Calculated properties

crystal & space group & case & theory & remark & result & experiment \\
\hline
carbon (C) & Fd-3m & under 4 GPa pressure & PBE0 & - & calculated band gap 6.53 eV & C (diamond, Fd-3m) at ambient pressure: band gap = 5.5 eV (bulk) \\
hafnium tin selenide HfSnSe$_{4}$ & Cmmm & - & r²SCAN & doubtful: it includes the strain energy of another functional's geometry & formation energy -0.81 eV/atom & - \\
AsGaInP & Pmm2 & - & PBEsol+D3(BJ) & doubtful: it includes the strain energy of another functional's geometry & formation energy -0.20 eV/atom & - \\
cesium lead tribromide (CsPbBr$_{3}$) & Amm2 & - & PET-OMAD-S (machine-learned potential) & - & volume 39.1 Å³/atom & CsPbBr3 (Pnma): volume = 39.66 Å³/atom (293 K, diffraction) \\